{"compound": "cubic Li₃Tl", "space_group": "Fm-3m", "system": "-0.5% isotropic strain within the (111) plane", "experiment": "unstrained Li3Tl (Fm-3m): volume 18.55 Å³/atom (diffraction)", "method": "PET-OMAD-S (machine-learned potential)", "volume [Å³/atom]": 17.7}
{"compound": "hexagonal Pd₂Te", "space_group": "P6₃/mmc", "method": "DFT (PBEsol)", "volume [Å³/atom]": 18.9}
{"compound": "monoclinic tritin tetroxide (Sn₃O₄)", "space_group": "P2₁/c", "experiment": "Sn3O4 (monoclinic, P21/c): highest zone-centre phonon 700 cm⁻¹ (film, 295 K, Raman)", "method": "r²SCAN+rVV10", "remark": "without LO-TO splitting", "top optical phonon [cm-1]": 722}
{"compound": "GeTi3O8", "space_group": "P2/m", "method": "r2SCAN meta-GGA", "mean distance from the Ti site to its 6 nearest neighbours [Å]": 1.958}
{"compound": "Ga2Al2P3As", "space_group": "P3m1", "method": "r2SCAN meta-GGA", "remark": "without LO-TO splitting", "top optical phonon [cm-1]": 451}
{"compound": "tetragonal B₃N₂P", "space_group": "I-4m2", "method": "DD-RSH-CAM", "calculated band gap [eV]": 2.40}
{"compound": "monoclinic PbSbO₂F", "space_group": "P2₁/m", "method": "MS-PBEl", "calculated band gap [eV]": 3.08}
{"compound": "cubic Sc₆SiGeC₂", "space_group": "Fm-3m", "method": "DFT-LDA", "energy of formation [eV/atom]": -0.80}
{"compound": "VO2F", "space_group": "Imma", "system": "on the lattice of TaO2F", "method": "r2SCAN meta-GGA", "calculated smallest direct gap [eV]": 0.384}
{"compound": "Sc3AgGa2", "space_group": "P4/mmm", "method": "PET-OMat-S (machine-learned potential)", "remark": "doubtful: it relaxed to a cell whose proportions differ from the given one's by over 8%", "energy of formation [eV/atom]": -0.50}
{"compound": "rhombohedral CoPtBr₆", "space_group": "R-3", "method": "r2SCAN meta-GGA", "hole mass (harmonic mean over directions) [m_e]": 1.850, "largest spin moment on one atom [μB]": 2.534}
{"compound": "monoclinic AgAlSSe", "space_group": "Pm", "method": "r²SCAN+D3(BJ)", "hole mass (harmonic mean over directions) [m_e]": 0.649}
{"compound": "Ge3Si11", "space_group": "R3m", "method": "DFT (PBEsol)", "hole mass (harmonic mean over directions) [m_e]": 0.188, "shear modulus (Hill average) [GPa]": 59.75, "Young's modulus (Hill average) [GPa]": 146.3, "elastic constant C11 [GPa]": 176.2, "elastic constant C12 [GPa]": 49.84}
{"compound": "tetragonal AgCuCdGeS₄", "space_group": "I-4", "system": "using the AgCuCdSiS₄ cell parameters", "method": "HISS+SOC", "calculated band gap [eV]": 2.11}
{"compound": "monoclinic Y₂La₂ON₃", "space_group": "Pm", "method": "SevenNet-l3i5 (machine-learned potential)", "lowest optical phonon at the zone centre (negative if imaginary) [cm⁻¹]": 77.69}
{"compound": "monoclinic Sc₂Hf₂O₇", "space_group": "C2/m", "method": "MACE-MPA-0 (machine-learned potential)", "volume [Å³/atom]": 14.9}
{"compound": "HfGe2", "space_group": "P6222", "method": "SevenNet-0 (machine-learned potential)", "remark": "without LO-TO splitting", "top optical phonon [cm-1]": 180}
{"compound": "cubic CaBeGe", "space_group": "F-43m", "method": "DFT-LDA", "calculated band gap [eV]": 0.70}
{"compound": "Na2Al2STeSe2", "space_group": "C2", "method": "MS2", "remark": "doubtful: it includes the strain energy of another functional's geometry", "energy of formation [eV/atom]": -1.10}
{"compound": "tetragonal Ca₄AsSbO", "space_group": "I4mm", "method": "HSE12s", "calculated smallest direct gap [eV]": 2.052}
{"compound": "BeZnSe2", "space_group": "P3m1", "method": "r2SCAN meta-GGA", "mean lattice thermal conductivity at 300 K [W/(m K)]": 22.27, "lattice thermal conductivity across the c axis at 300 K [W/(m K)]": 24.57, "lattice thermal conductivity along the c axis at 300 K [W/(m K)]": 17.67, "mean lattice thermal conductivity at 300 K with a single isotope of each element [W/(m K)]": 24.57}
{"compound": "orthorhombic LiGaSn", "space_group": "Fmmm", "method": "PET-OMat-S (machine-learned potential)", "shear modulus (Hill average) [GPa]": 17.88, "Young's modulus (Hill average) [GPa]": 45.74, "Poisson's ratio (Hill average)": 0.279, "longitudinal speed of sound in a polycrystal [km/s]": 3.480, "transverse speed of sound in a polycrystal [km/s]": 1.927, "elastic Debye temperature [K]": 226.5}
{"compound": "monoclinic P₄Se₄Br₃Cl", "space_group": "Cm", "method": "PET-MAD-S 1.6+D3(BJ) (machine-learned potential)", "energy of formation [eV/atom]": -0.23}
{"compound": "awaruite (Ni₃Fe)", "system": "under uniaxial strain of -3% in the [110] direction, other dimensions fixed", "method": "SevenNet-0 (machine-learned potential)", "lowest optical phonon at the zone centre (negative if imaginary) [cm⁻¹]": 194.5}